Compound, Space group, System, Theory, Remark, Static dielectric constant κ, measured
C2 Hf1 Si1, No. 186, -, PBEsol, doubtful, 16.8, -
AgAlTe2, I-42d, -, PBE, doubtful, 10.9, -
ordered Mg₀.₂Zn₀.₈O, No. 12, -, PBEsol, -, 22.3, -
H6 Pt1 Rb2, No. 225, with the lattice vectors of Cs₂PtH₆, PBEsol, -, 7.6, -
C2 Si1 Ti1, No. 186, +1.6% (112̄0) biaxial strain, PBE, doubtful, 19.8, -
chalcopyrite magnesium silicon nitride, -, -, PBEsol, -, 9.0, MgSiN2 (Pna21): static permittivity = 10 (powder)
HfZrO4, P-4m2, -, PBEsol, -, 55.3, "Hf0.5Zr0.5O2 (alloy, mixed orthorhombic/tetragonal): static permittivity = 61 (298 K, 10 nm ALD film, oxygen-deficient (0.1 s ozone dose), 1 kHz, zero bias, small-signal capacitance)"
SiO2, Ama2, +1% biaxial strain in the (100) plane, PBEsol, -, 3.9, "unstrained SiO2 (amorphous, vitreous silica): static permittivity = 4"